Simulation summary

When tetragonal Zn$_{2}$CuO$_{3}$ in I-4m2, No. 119 is calculated with PBE, the calculated VBM–CBM gap is 0.00 eV.
We ran PBEsol on MgGe2TeO6 in Fm-3m and found that its calculated VBM–CBM gap is 2.04 eV.
When trigonal Ti$_{3}$Sr$_{2}$BaO$_{9}$ in P-3m1, No. 164 is calculated with HSE06, the calculated VBM–CBM gap is 3.24 eV.
We ran r2SCAN on monoclinic HfTa$_{5}$C$_{3}$Si$_{3}$ in Cm, No. 8 (-3% (001) biaxial strain) and found that its calculated VBM–CBM gap is 0.00 eV.
When orthorhombic TiHfN in Cmmm, No. 65 (+1.5% (001) biaxial strain) is calculated with LAK, the calculated VBM–CBM gap is 0.00 eV.
When trigonal Hg3 S1 Se1 Te1 in No. 156 is calculated with r2SCAN, the calculated VBM–CBM gap is 0.00 eV.
We ran PBEsol on tetragonal TaSi$_{2}$C$_{3}$ in I-4m2, No. 119 and found that its calculated VBM–CBM gap is 0.00 eV.
When cubic SnAg$_{2}$Cd in Fm-3m, No. 225 is calculated with PBEsol, the calculated VBM–CBM gap is 0.00 eV.
When rhombohedral InSc$_{2}$YN$_{4}$ in R3m, No. 160 is calculated with r2SCAN, the calculated VBM–CBM gap is 1.14 eV.
When trigonal Al$_{2}$GaAs$_{3}$ in P3m1, No. 156 is calculated with GW (G0W0@PBE), the calculated VBM–CBM gap is 1.68 eV.
When monoclinic ordered W$_{0.5}$Mo$_{0.5}$Si$_{2}$ in C2/m, No. 12 is calculated with LDA (VWN), the calculated VBM–CBM gap is 0.00 eV.
We ran HSE06@PBE on rhombohedral Ta$_{2}$LiKO$_{6}$ in R32, No. 155 and found that its calculated VBM–CBM gap is 4.36 eV.
When scheelite SrWO4 in I41/a is calculated with HSE06@PBE, the calculated VBM–CBM gap is 6.25 eV.
We ran PBE+U on layered MnLi$_{2}$O$_{3}$ in C2/m, No. 12 (+1.6% uniaxial strain parallel to [010]) and found that its calculated VBM–CBM gap is 2.61 eV. Experimentally, unstrained MnLi2O3 (C2/m) has an optical gap of 2.03 eV (roughly, at an unstated temperature, from the optical absorption edge).
When monoclinic ordered InP$_{0.375}$As$_{0.625}$ in Pm, No. 6 (+2% (001) biaxial strain, out-of-plane dimension fixed) is calculated with HSE06, the calculated VBM–CBM gap is 0.46 eV.
We ran SCAN on monoclinic Mo$_{2}$W$_{2}$Se$_{7}$Te in Pm, No. 6 and found that its calculated VBM–CBM gap is 0.97 eV.
We ran rVV10 on trigonal ordered GaTe$_{0.25}$Se$_{0.75}$ in P3m1, No. 156 (+0.75% uniaxial strain parallel to [11-20]) (remark: doubtful: the gap is so narrow that the bands may be crossed or inverted) and found that its calculated VBM–CBM gap is 0.09 eV.
We ran HSE06@PBE on tetragonal WHfO$_{5}$ in I4mm, No. 107 and found that its calculated VBM–CBM gap is 3.27 eV.
We ran PBE0 on SrMg2N2 in P-3m1 (-1.2% biaxial strain in the (0001) plane) and found that its calculated VBM–CBM gap is 3.51 eV.
We ran PBE on SiGe in P-6m2 and found that its calculated VBM–CBM gap is 0.15 eV. Measurements on Si0.5Ge0.5 (alloy, amorphous) find an optical gap of 1.45 eV (film, hydrogenated a-Si,Ge:H, about 50 at.% Ge, glow discharge, Tauc plot).
We ran HSE06@PBE on tetragonal Ag$_{2}$KPS$_{4}$ in I-42m, No. 121 and found that its calculated VBM–CBM gap is 2.37 eV. Experimentally, it has a band gap of 2.92 eV (powder, optical absorption edge).
We ran PBE on tetragonal Cd$_{3}$Pb$_{3}$S$_{2}$Se$_{4}$ in P4mm, No. 99 (-0.8% (110) biaxial strain) and found that its calculated VBM–CBM gap is 0.00 eV.
We ran GW (G0W0@PBE) on α-ZrNI in Pmmn, No. 59 and found that its calculated VBM–CBM gap is 2.63 eV.
When PbCsCl$_{2}$Br perovskite in P4/mmm, No. 123 (+1.2% (100) biaxial strain) is calculated with PBE, the calculated VBM–CBM gap is 1.93 eV. In the lab, unstrained PbCsCl2Br (alloy, Pnma) shows a band gap of 2.88 eV.
We ran PBE on cubic FeBaO$_{3}$ in Pm-3m, No. 221 (AFM stacking of FM (110) layers) and found that its calculated VBM–CBM gap is 0.00 eV.
We ran RPBE on Mn5Si3 in P63/mcm (+2% uniaxial strain along [11-20]) and found that its calculated VBM–CBM gap is 0.00 eV. As measured, unstrained Mn5Si3 (P63/mcm) has a band gap of 0 eV (metallic, no gap).
We ran HSE06@PBE on monoclinic ordered GeS$_{0.5}$Se$_{0.5}$ in P2$_{1}$/m, No. 11 (remark: doubtful: the step to a band edge, which was taken from another method's bands, may not hold here) and found that its calculated VBM–CBM gap is 1.44 eV. In the lab, GeS0.5Se0.5 (alloy, Pnma) shows a band gap of 1.38 eV (polarised absorption and photoreflectance).
We ran LDA on ZrNbTi2O8 in C222 (+1.6% biaxial strain in the (010) plane) and found that its calculated VBM–CBM gap is 0.00 eV.
When tetragonal Al$_{2}$YLaO$_{6}$ in I-42m, No. 121 is calculated with AM05, the calculated VBM–CBM gap is 3.61 eV.
We ran r2SCAN on CoNiSnSi in P4mm (-1.5% biaxial strain in the (001) plane) and found that its calculated VBM–CBM gap is 0.00 eV.
We ran PBE on orthorhombic PbVCSn in Pmm2, No. 25 (at 10 GPa) and found that its calculated VBM–CBM gap is 0.00 eV.
We ran GLLB-SC on SnSiO4 in Pmn21 (+0.75% biaxial strain in the (100) plane) and found that its calculated VBM–CBM gap is 4.13 eV.